According to DFT-PBEsol, GaVO4 (P-421m) has a cell volume per atom of 10.1 Å³ per atom. According to PBE+D3(BJ), W2SSe3 (P3m1) (-1.5% uniaxial strain along [1-100]) (remark: without LO-TO splitting) has a highest-frequency Γ mode without LO–TO splitting of 415 1/cm. According to mBJ, Lu2Ga2AlN5 (I4mm) (remark: doubtful) has a hole effective mass (harmonic mean over directions) of 0.539 m₀. According to DFT-r2SCAN, 2H-AlN (uniaxial [11-20] strain of +2%) has a cell volume per atom of 10.5 Å³ per atom. Experimentally, unstrained AlN (P63mc) has a volume of 10.43 Å³/atom (diffraction). At the DFT-PBE level, Na2O (Pnma) shows an E − E(P63/mmc) of -90.91 meV per atom. At the PET-OMat-S (machine-learned potential) level, In2GaAsSb2 (Imm2) (+2.4% isotropic strain within the (010) plane) shows a cell volume per atom of 33.0 Å³ per atom. At the DFT-PBEsol level, Li2FeCoO4 (C2/m) shows a frequency of the lowest Γ-point optical mode (negative values denote imaginary frequencies) of 97.33 1/cm. At the vdW-DF-C09 level, Li2Sn (Fm-3m) (remark: without LO-TO splitting) shows a highest-frequency Γ mode without LO–TO splitting of 305 1/cm.